First-principles data

TiCoSi [P-62m] | r2SCAN meta-GGA (remark: doubtful) | phonon-limited resistivity at 300 K 95.8 μΩ cm
V7Ru [Im-3m] | r2SCAN meta-GGA | density of states within about 0.2 eV of the Fermi level 1.361 states/eV per atom
ordered Ge0.5Sn0.5VC [P3m1] | r2SCAN+SOC | magnetic moment 0.61 μB per atom
ordered In0.5Ga0.5SeI [P1] | r2SCAN+D3(BJ) | density 4.926 g/cm³ | mean distance to the nearest neighbour 2.544 Å | mean distance from Ga to its 4 nearest neighbours 2.498 Å | mean distance from In to its 4 nearest neighbours 2.646 Å
YLuPSbO8 [I-4m2] | r2SCAN meta-GGA | density 5.749 g/cm³ | mean distance to the nearest neighbour 1.798 Å | lattice constant a 7.036 Å | lattice constant c 6.356 Å | mean distance from the Sb site to its 4 nearest neighbours 1.859 Å
Na2HgSiS4 [I-42m], -4.5% uniaxial strain along [110] | r2SCAN meta-GGA (remark: without LO-TO splitting) | highest zone-center phonon 545 cm⁻¹
ordered Sc0.25Ga0.25Al0.5N [P3m1] | SCAN | electron effective mass 0.97 electron masses
MgCdPtO4 [Imma] | r2SCAN+D3(BJ)-ATM | electron effective mass 0.46 electron masses
B19 VPt, -1.6% axial strain in the [010] direction | HSE06 hybrid DFT | lowest optical phonon at the zone centre (negative if imaginary) 31.82 cm⁻¹
VNi2Si2 [I4/mmm], using the TaNi2Si2 cell parameters | MACE-MPA-0 (machine-learned potential) (remark: without LO-TO splitting) | highest zone-center phonon 496 cm⁻¹
ZnY2GeO6 [R-3] | BLYP (remark: doubtful) | hole mass (harmonic mean over directions) 3.158 m_e
ZrScRh10 [C2/m] | LAK (remark: doubtful: it includes the strain energy of another functional's geometry) | energy of mixing from ZrRh5 and ScRh5 in the Cmmm structure 1.440 meV/atom
PtAl4Si [P4/mmm] | r2SCAN+rVV10 | density of states within about 0.2 eV of the Fermi level 0.240 states/eV per atom
YCuTe2 [P3m1] | SCAN | theoretical band gap 0.87 eV; vs measured: YCuTe2 (low-temperature trigonal, P-3m1): band gap 0.6 eV (ceramic)
Mg4SnSiO8 [I-4] | rigid-ion Morse (force field) | bulk modulus 99 GPa
Cu2ZnSiS3Te [Cm] | DFT-LDA | theoretical smallest direct gap 0.825 eV
Cd2HgZn3S6 [P3m1], -2% biaxial strain in the (10-10) plane | PET-MAD-S 1.6+D3(BJ) (machine-learned potential) | energy relative to the unstrained cell 5.557 meV/atom | mean in-plane stress, positive in tension -2.018 GPa
MoSi [P2_13] | rev-vdW-DF2 | density of states within about 0.2 eV of the Fermi level 0.687 states/eV per atom
K2CdTiO4 [I-4] | DD-r2SCANH | theoretical smallest direct gap 6.571 eV
SrNi2Ge2 [Fmmm] | HSE03 | density of states within about 0.4 eV of the Fermi level 0.471 states/eV per atom
Sc3CoAl3Ge2 [P-62m], +0.5% (10-10) biaxial strain | r2SCAN meta-GGA (remark: without LO-TO splitting) | highest zone-center phonon 387 cm⁻¹
FrBaF3 [Pm-3m] | DD-r2SCANH | theoretical band gap 9.83 eV
BaLaCuO4 [I4mm] | HSE06 hybrid DFT (remark: doubtful: it relaxed to a cell whose proportions differ from the given one's by over 8%) | lowest optical phonon at the zone centre (negative if imaginary) 94.89 cm⁻¹
V2Co3Al [P4/mmm] | DFT (PBEsol) | magnetic moment 0.64 μB per atom
WCu2Ni [P4/mmm] | HSE06 hybrid DFT | theoretical band gap 0.00 eV
Sr2AuSb [Fm-3m] | PBEsol+D3 | volume 28.8 Å³ per atom
ordered Zn0.5Cd0.5S0.5Se0.5 [Cm], at 1.5 GPa | r2SCAN meta-GGA | lattice constant a 15.01 Å | lattice constant b 4.014 Å | lattice constant c 7.035 Å | density 5.113 g/cm³ | mean distance to the nearest neighbour 2.406 Å | shortest distance from Se to its first shell of neighbours 2.441 Å
ordered Mg0.75Zn0.25GeAs2 [P1] | r2SCAN meta-GGA | volume 24.2 Å³ per atom
AlBP2 [P3m1], +1% axial strain in the [1-100] direction | r2SCAN meta-GGA (remark: without LO-TO splitting) | highest zone-center phonon 700 cm⁻¹
AuCd-type NbPt, -1.6% axial strain in the [001] direction | SevenNet-0 (machine-learned potential) | volume 16.6 Å³ per atom
ordered Ga0.5Al0.5N [Pmmn], -3% (100) biaxial strain, out-of-plane dimension fixed | DFT-LDA | theoretical smallest direct gap 2.405 eV
rhombohedral aluminum carbide [R-3m], +1.5% (11-20) biaxial strain | HSE06 hybrid DFT | theoretical smallest direct gap 2.825 eV